BaCdAu2(CN)6 (P1, triclinic) was studied in DFT-PBEsol, where its volume equals 19.8 Å³/atom. Experiment gives FeMo3S4 (P-1) a volume of 16.79 Å³/atom (diffraction). Within DFT-r2SCAN, FeMo3S4 (P-1) is found to have a volume of 17.0 Å³/atom. Co3Se2S (Pmmn, orthorhombic) (spin-restricted) was studied in DFT-r2SCAN, where its volume equals 17.7 Å³/atom. CdBeBr4 (P-42c, tetragonal) was studied in DFT-HSE06, where its volume equals 31.9 Å³/atom. Within DFT-r2SCAN, Cs2YInF6 (Fm-3m, cubic) is found to have a volume of 22.0 Å³/atom. Cs3VCl6 (P2_1/c, monoclinic) was studied in DFT-PBE, where its volume equals 36.1 Å³/atom. Within r2SCAN+U, TaMoO4 (P-421m) is found to have a volume of 12.0 Å³/atom. Within r2SCAN+U, K2MnVCl6 (Fm-3m, cubic) is found to have a volume of 25.0 Å³/atom. Y3Ta2N6 (I4/mmm, tetragonal) was studied in DFT-r2SCAN, where its volume equals 13.7 Å³/atom. When Co2HfSn (Fm-3m) is measured, the volume is 15.03 Å³/atom (diffraction). Heusler Co2HfSn was studied in DFT-r2SCAN, where its volume equals 15.1 Å³/atom. Within r2SCAN+rVV10, MnSc4S5 (I4/m, tetragonal) is found to have a volume of 17.4 Å³/atom. GdAl3C3 (P63/mmc) was studied in DFT-r2SCAN, where its volume equals 12.7 Å³/atom.